formula & symmetry & case & theory & remark & total magnetic moment per atom [Bohr magnetons per atom] & experimental value \\
\hline
Al2Ir3Mn & P-3m1 & (10-10) facet, 14.7 Å thick & DFT-HSE06 & - & 0.74 & - \\
CoRbKF6 & F-43m & - & DFT-r2SCAN & - & 0.56 & - \\
UCrO4 & P21/c & (001) surface, 10.7 Å film & DFT-r2SCAN & doubtful & 0.50 & - \\
Rh3Cr & Pm-3m & - & LDA (VWN) & - & 0.28 & - \\
Co2RhFe3 & P4/mmm & (110) facet, 8.1 Å thick & HISS & - & 2.33 & - \\
alpha-MnO2 & - & (110) facet, 13.7 Å thick & DFT-r2SCAN & not the ground state & 1.00 & - \\
FeZr2Sc & - & (001) thin film, ~8 Å thick, indexed on the ordered crystal's axes, outermost Fe replaced by Co & DFT-r2SCAN & - & 0.23 & - \\
ZrCrCN & R3m & (11-20) facet, 4.7 Å thick & HSE12s & not the ground state; doubtful: the cells may be in different spin or electronic states, so their differences needn't come from the stated change & 0.40 & - \\
CoRu2 & P-3m1 & - & MS-B86bl & - & 0.63 & - \\
L10 NiFe & - & - & vdW-DF & - & 1.60 & Fe0.5Ni0.5 (alloy, Fm-3m): saturation moment per atom = 1.69 μB (experimental value quoted from Swartzendruber et al.) \\
ZnNi2Mn & I4/mmm & (100) facet, 7.5 Å thick & WC & - & 1.09 & - \\
IrCs2FCl5 & I4mm & (100) facet, 3.6 Å thick & DFT-PBEsol & - & 0.11 & - \\
Ni2Ba3O6 & I4/mmm & (101) facet, 11.4 Å thick & DFT-HSE06 & - & 0.30 & - \\
ReTl2Cl2Br4 & C2/m & - & PBEsol+SOC & not the ground state & 0.32 & - \\
Cu2Pt3Co & Pmm2 & (110) facet, 6.5 Å thick & DFT-PBEsol & - & 0.48 & - \\
L21 InNi2U & - & (110) facet, 4.5 Å thick & DFT-r2SCAN & - & 0.74 & - \\
CsCl-type CoZr & - & (110) facet, 6.7 Å thick & MVS & not the ground state & 0.15 & - \\
NiFe2W & I-4m2 & (100) facet, 3.6 Å thick & optB86b-vdW & - & 1.26 & - \\
EuHCl & P4/nmm & - & B3PW91 & - & 2.33 & - \\
Cr2ReO6 & P42/mnm & (100) facet, 6.7 Å thick & PBEsol+U & - & 0.78 & - \\
TiRbSe2 & - & (001) thin film, ~8 Å thick, indexed on the ordered crystal's axes, outermost Se replaced by Te & HISS & - & 0.25 & - \\
Ni8PtCo2 & C2/m & (100) facet, 6.1 Å thick & DFT-HSE06 & doubtful: the cells may be in different spin or electronic states, so their differences needn't come from the stated change & 1.08 & - \\
TaVPd2 & P4mm & - & LAK & - & 0.20 & - \\
Zr4GeC2As & - & (11-20) thin film, thickness ~8 Å, Ti replacing the outermost Zr atoms & DFT-HSE06 & - & 0.09 & - \\
TiAgIn & C2/m & (100) surface, 21.4 Å film & DFT-r2SCAN & - & 0.39 & - \\
Sr2Cu2CoO2Se2 & I4/mmm & - & DFT-HSE06 & - & 0.33 & - \\
Ir2TaScCa & - & (100) thin film, thickness ~9 Å, Cu replacing the outermost Ir atoms & DFT-r2SCAN & - & 0.15 & - \\
La2Co2O5 & C2/c & - & DFT-r2SCAN & - & 0.44 & - \\
HfVO4 & C2/m & (100) surface, 12.1 Å film & DFT-PBEsol & - & 0.17 & - \\
NiCo3 & Pm-3m & (111) facet, 8.0 Å thick & DFT-HSE06 & doubtful: the cells may be in different spin or electronic states, so their differences needn't come from the stated change & 1.74 & - \\
MoFeO4Cl & P4/nmm & nanosheet, layer number N = 1 & PBEsol+SOC & not the ground state & 0.71 & - \\
FeYF6 & C2/m & - & r2SCAN+rVV10 & - & 0.62 & - \\